Computed values

HfCrAl [Pm]; PBE; net magnetic moment μ: 0.00 Bohr magnetons per atom
NiAs-type MnSe, (0001)-plane biaxial strain: +3%, cell clamped out of plane; PBE; net magnetic moment μ: 0.00 Bohr magnetons per atom
Rb₄FeSbCl₁₂ [P4/mmm, #123], biaxial ε∥ = -2%, (001) plane; LDA; net magnetic moment μ: 0.27 Bohr magnetons per atom
Mn₇Ni₆Ga₁₃ [R-3m, #166]; PBE; net magnetic moment μ: 0.73 Bohr magnetons per atom
Ni10In2Al3 [Pnnm]; PBE; net magnetic moment μ: 0.00 Bohr magnetons per atom
TiWCo₄ [F-43m, #216], biaxial ε∥ = +1.5%, (111) plane; PBE; net magnetic moment μ: 0.30 Bohr magnetons per atom
CoCuAl₄O₈ [F-43m, #216]; RPBE; net magnetic moment μ: 0.29 Bohr magnetons per atom
TlVOF₄ [P2₁/c, #14]; r2SCAN; net magnetic moment μ: 0.00 Bohr magnetons per atom
FePtPd [Imm2, #44]; PBE; net magnetic moment μ: 1.22 Bohr magnetons per atom
B20 MnSi, biaxial ε∥ = -1.5%, (001) plane; PBE; net magnetic moment μ: 0.48 Bohr magnetons per atom [experimental value: unstrained MnSi (P213): saturation moment per atom 0.2 μB (below Curie temperature)]
NiFe [P-6m2, #187], [1-100], [0001] shear strain component = +4.5%; optB88-vdW; net magnetic moment μ: 1.55 Bohr magnetons per atom [experimental value: unstrained NiFe (alloy, Fm-3m): saturation moment per atom 1.64 μB (magnetic induction)]
CoCuAl2 [P4/mmm], at 8 GPa; WC; net magnetic moment μ: 0.08 Bohr magnetons per atom
Cs₂Rb₂Cr₂O₅ [C2/c, #15]; PBE+U; net magnetic moment μ: 0.00 Bohr magnetons per atom
full-Heusler VFe₂Si; PBEsol; net magnetic moment μ: 0.20 Bohr magnetons per atom
K₂BaV₄O₁₂ [I-4, #82]; PBE+U; net magnetic moment μ: 0.00 Bohr magnetons per atom
Sr₂Cr₂In [C2/c, #15]; PBE; net magnetic moment μ: 0.00 Bohr magnetons per atom
NiCoIn [P63/mmc], at 8 GPa; PBE (remark: doubtful); net magnetic moment μ: 0.25 Bohr magnetons per atom
Mo₂CrAs [I222, #23]; PBE; net magnetic moment μ: 0.00 Bohr magnetons per atom
Pb₂HfRuO₆ [P4/mmm, #123]; PBEsol; net magnetic moment μ: 0.12 Bohr magnetons per atom
MnFePd₃Ni₃ [P4mm, #99], (001)-plane biaxial strain: -1.5%, cell clamped out of plane; r2SCAN+rVV10; net magnetic moment μ: 1.26 Bohr magnetons per atom
Ba2LaIrO6 [R-3], +2.4% biaxial strain in the (0001) plane; rSCAN; net magnetic moment μ: 0.20 Bohr magnetons per atom
HfMo₂TiO₈ [P2/m, #10]; HSE06; net magnetic moment μ: 0.33 Bohr magnetons per atom
LiMn₃Fe₂O₈ [R3m, #160], at a pressure of 1.5 GPa; PBEsol; net magnetic moment μ: 0.86 Bohr magnetons per atom
FeO [I-4m2, #119]; HSE06; net magnetic moment μ: 0.00 Bohr magnetons per atom